Simulation summary

Compound & Space group & System & Functional & Remark & Result & lab value \\
\hline
Ruddlesden-Popper Sr2TiO4 & I4/mmm & -0.75% biaxial strain in the (100) plane & r²SCAN & without LO-TO splitting & highest zone-center phonon frequency 578 cm-1 & unstrained Sr2TiO4 (I4/mmm): highest zone-centre phonon = 578 cm⁻¹ (powder, Raman) \\
PtSSe & - & sheet & HSE06@PBE & - & calculated smallest direct gap 2.261 eV & - \\
Bi$_3$AlN$_4$ & P$\bar{4}$3m & - & revPBE & - & formation energy 0.50 eV/atom & - \\
LaTa$_3$O$_9$ & C2/m & uniaxially strained by +1.6% along [001] & GGA-PBEsol & doubtful & hole mass (harmonic mean over directions) 1.596 m_e & - \\
Al$_8$Te$_4$Se$_3$S & P3m1 & -3.6% biaxial strain parallel to (0001), zero out-of-plane strain & r2SCAN+D3(BJ) & - & mean distance to the nearest neighbour 2.495 Å; shortest distance from Te to its first shell of neighbours 2.585 Å; longest distance from Te to its first shell of neighbours 2.587 Å & - \\
MgO & Fm$\bar{3}$m & uniaxially strained by -1.5% along [111] & GGA-PBE & - & lattice constant a 4.239 Å; density 3.515 g/cm³; mean distance to the nearest neighbour 2.119 Å; shortest distance from Mg to its first shell of neighbours 2.119 Å; longest distance from Mg to its first shell of neighbours 2.119 Å; mean transverse strain 0.232 % & unstrained MgO (Fm-3m): a = 4.212 Å (powder, 298 K, fine-grained sample, X-ray camera), density = 3.584 g/cm³ (X-ray diffraction) \\
Ti$_2$Fe$_4$SnC & R$\bar{3}$m & - & PET-OMat-S (machine-learned potential) & without LO-TO splitting & highest zone-center phonon frequency 513 cm-1 & - \\
Hf$_3$AlC$_2$ & P6$_3$/mmc & using the Ti$_3$AlC$_2$ cell parameters & LDA & - & calculated band gap 0.00 eV & - \\
B$_2$NAs & R3m & - & RPBE & - & calculated band gap 0.00 eV & - \\
FePtB$_2$ & I$\bar{4}$m2 & - & GGA-PBEsol & - & net magnetic moment 0.19 μB/atom & - \\
SiS$_2$ & P6$_2$22 & - & GGA-PBEsol & - & density 1.960 g/cm³; mean distance to the nearest neighbour 2.144 Å; lattice constant a 6.263 Å; lattice constant c 6.899 Å; mean distance from the S site to its 2 nearest neighbours 2.144 Å & SiS2 (orthorhombic, Ibam): density = 2.02 g/cm³ \\
tetragonal CsO$_2$ & - & biaxial ε$_∥$ = +1%, (001) plane & r²SCAN & doubtful & shortest distance from O to its first shell of neighbours 1.328 Å; longest distance from O to its first shell of neighbours 1.328 Å & - \\
Ti$_6$CN$_5$ & C2/m & - & PET-OMAD-S (machine-learned potential) & without LO-TO splitting & highest zone-center phonon frequency 698 cm-1 & - \\
ZrSe$_2$ & - & free-standing 2D crystal, +6% in-plane uniaxial strain perpendicular to the shortest lattice vector & GGA-PBEsol & - & electron affinity 5.18 eV & - \\
MgZnO$_2$ & R$\bar{3}$m & uniaxially strained by -2.25% along [0001] & GGA-PBEsol & - & lattice constant a 3.024 Å; lattice constant c 14.29 Å; density 5.356 g/cm³; mean distance to the nearest neighbour 2.104 Å; shortest distance from O to its first shell of neighbours 2.095 Å; longest distance from O to its first shell of neighbours 2.132 Å & - \\
Fe$_2$PtNi$_9$ & P4/mmm & biaxial ε$_∥$ = +2%, (001) plane & GGA-PBEsol & - & lattice constant a 3.602 Å; lattice constant c 10.29 Å; density 10.39 g/cm³; mean distance to the nearest neighbour 2.461 Å; shortest distance from Ni to its first shell of neighbours 2.438 Å; longest distance from Ni to its first shell of neighbours 2.557 Å & - \\
zincblende AlSb & - & uniaxially strained by +0.8% along [110] & PET-MAD-S 1.6 (machine-learned potential) & - & energy relative to the unstrained cell 0.430 meV/atom; uniaxial stress, positive in tension 0.574 GPa & - \\
δ′-Ti$_2$N & - & biaxial ε$_∥$ = -1.5%, (001) plane & PET-OMAD-S (machine-learned potential) & - & volume 12.1 Å³/atom & unstrained Ti2N (I41/amd): volume = 12.58 Å³/atom (diffraction) \\
CaCu2O2 & I41/amd & on the lattice of SrCu2O2 & MS2 & - & calculated band gap 1.59 eV & - \\
MnFePtNi & P4mm & biaxial ε$_∥$ = -1.5%, (100) plane & MACE-MPA-0 (machine-learned potential) & - & energy relative to the unstrained cell 6.331 meV/atom; mean in-plane stress, positive in tension -5.050 GPa & - \\
TiNb$_2$N$_3$ & C2/m & biaxial ε$_∥$ = +1%, (001) plane & GGA-PBEsol & - & volume 10.2 Å³/atom & - \\
CdCrTe$_2$ & R3m & - & GGA-PBEsol & - & lattice constant a 4.449 Å; lattice constant c 21.81 Å; density 5.591 g/cm³; mean distance to the nearest neighbour 2.694 Å & - \\
LaErPAs & R3m & uniaxially strained by +0.5% along [0001] & GGA-PBE & - & lattice constant a 4.193 Å; lattice constant c 20.61 Å; density 6.539 g/cm³; mean distance to the nearest neighbour 2.927 Å; shortest distance from P to its first shell of neighbours 2.891 Å; longest distance from P to its first shell of neighbours 2.989 Å & - \\
B2NP & R3m & - & GFN1-xTB (tight binding) & - & hole mass (harmonic mean over directions) 0.321 m_e; shear modulus (Hill average) 170.8 GPa; Young's modulus (Hill average) 404.6 GPa; elastic constant C11 412.4 GPa; elastic constant C12 83.89 GPa & - \\